Calculated properties

PET-OMat-S (machine-learned potential) gives ZrMnIr (Imma, #74) an average volume per atom of 16 Å^3/atom.
PBEsol gives Cs2In2Bi2S (I4/mmm) an average volume per atom of 38 Å^3/atom.
MACE-MPA-0+D3(BJ) (machine-learned potential) predicts that C3Se8 (P-1) (at 2 GPa) has an average volume per atom of 22 Å^3/atom.
Experimentally, ZrMo2O8 (C2/c) at ambient pressure has a volume of 13.00 Å³/atom (diffraction). rev-vdW-DF2 predicts that zirconium molybdate (P3̄m1, #164) (pressure: 3 GPa) has an average volume per atom of 13 Å^3/atom.